Computed values

In the lab, unstrained NaFeO2 (R-3m) shows a saturation moment per atom of 1.25 μB (in a saturating field, pulsed-field magnetization to 25 T). According to WC+U, monoclinic sodium iron oxide (NaFeO$_{2}$) [C2/m] (+1% biaxial strain in the (100) plane) has a magnetic moment per atom of 0.00 μB per atom. At the GGA-PBEsol level, rhombohedral RuRhCo$_{2}$ intermetallic [R-3m] (remark: doubtful) shows a magnetic moment per atom of 0.65 μB per atom. At the GGA-PBE level, LiCoO2 [P4/mmm] shows a magnetic moment per atom of 0.64 μB per atom. At the LDA level, MnFePtNi [P4mm] (+3% biaxial strain in the (100) plane, other dimensions held) shows a magnetic moment per atom of 0.00 μB per atom. At the SCAN level, tetragonal CuFeOSe [P4/nmm] (on the lattice of CuFeOS) shows a magnetic moment per atom of 1.13 μB per atom. According to GGA-PBEsol, IrRhCo2 [P3m1] has a magnetic moment per atom of 0.83 μB per atom. At the r²SCANh level, hexagonal cesium nickel chloride (CsNiCl$_{3}$) [P6$_{3}$/mmc] shows a magnetic moment per atom of 0.40 μB per atom. At the GGA-PBEsol level, orthorhombic Fe$_{4}$PtPdNi$_{2}$ intermetallic [Pmm2] (-4.5% biaxial strain in the (100) plane) shows a magnetic moment per atom of 1.58 μB per atom.